Formula, Space group, System, Theory, Volume per atom [Å^3/atom], measured
Zr3Ti3Te4, No. 38, -, rVV10, 24.6, -
ZrVC2, No. 194, -, GGA-PBEsol, 10.6, -
rocksalt ScP, No. 225, -, r²SCAN, 18.8, volume = 18.74 Å³/atom (diffraction)
GaAl3N4, No. 166, uniaxially strained by +0.75% along [1-100], r²SCAN, 8.6, -
ScCo2BSi, No. 42, -, MACE-MPA-0 (machine-learned potential), 11.9, -
BaAg2SiSe4, No. 121, (001)-plane biaxial strain: +1%, MS-B86bl, 27.1, -
LiIrSe2, R-3m, -, PET-OMAD-S (machine-learned potential), 18.0, -
CsYSTe, No. 160, -, GGA-PBEsol, 32.5, -